Computed values

When alpha-perfluoromethane (at a pressure of 1 GPa) is calculated with r²SCAN+D3(BJ), the average volume per atom is 11 Å³/atom. Experiment gives CF4 (C2/c) at ambient pressure a volume of 13.28 Å³/atom (diffraction).
We ran PBEsol on TlScSSe (P-6m2) (remark: doubtful) and found that its low-frequency dielectric constant is 28.
We ran r2SCAN on In5PSb4 (I-4) and found that its average volume per atom is 33 Å³/atom.
We ran r2SCAN on Ga3AsSb2 (P-3m1) (on the lattice of In3AsSb2) and found that its mean distance to the closest neighbouring atom is 2.860 Å and its ⟨d⟩ from the Ga site to its 6 NNs is 2.993 Å.